Computed values

## MoSbBi (I4/mmm, no. 139), +1.5% isotropic strain within the (001) plane
HISS results
computed bandgap energy: 0.00 eV

## MoNi (P4/mmm, no. 123)
r2SCAN meta-GGA results
computed bandgap energy: 0.00 eV

## Li2Na2STe (P4mm, no. 99)
AM05 results
computed bandgap energy: 1.23 eV

## TiTe2 (Fd-3m, no. 227)
rSCAN results
computed bandgap energy: 0.00 eV
experiment: TiTe2 (P-3m1): band gap 0 eV (metallic, no gap)